DFT results

DFT-r2SCAN predicts that In7 Te10 [R32] has a volume of 38 Å³ per atom. Experimentally, In7 Te10 (R32) has a volume of 35.52 Å³/atom (diffraction).
DFT-r2SCAN predicts that Co6 Y1 Zr1 [R3m] has a volume of 14 Å³ per atom.
DFT-r2SCAN predicts that Cr1 S24 Sc24 Se23 [P1] has a volume of 21 Å³ per atom.
DFT-r2SCAN predicts that Ga2TeS2 [I41md] has a volume of 26 Å³ per atom.
DFT-r2SCAN predicts that Ni5O8 [R-3m] has a volume of 10 Å³ per atom.
DFT-r2SCAN gives Ba1 Cu1 Se3 Y1 [Cmcm] a volume of 26 Å³ per atom.
DFT-r2SCAN gives GdCu5 [P6/mmm] a volume of 15 Å³ per atom. Measurements on it find a volume of 14.93 Å³/atom (diffraction).
DFT-r2SCAN gives Mg2 Sc2 Ti1 [I4/mmm] a volume of 22 Å³ per atom.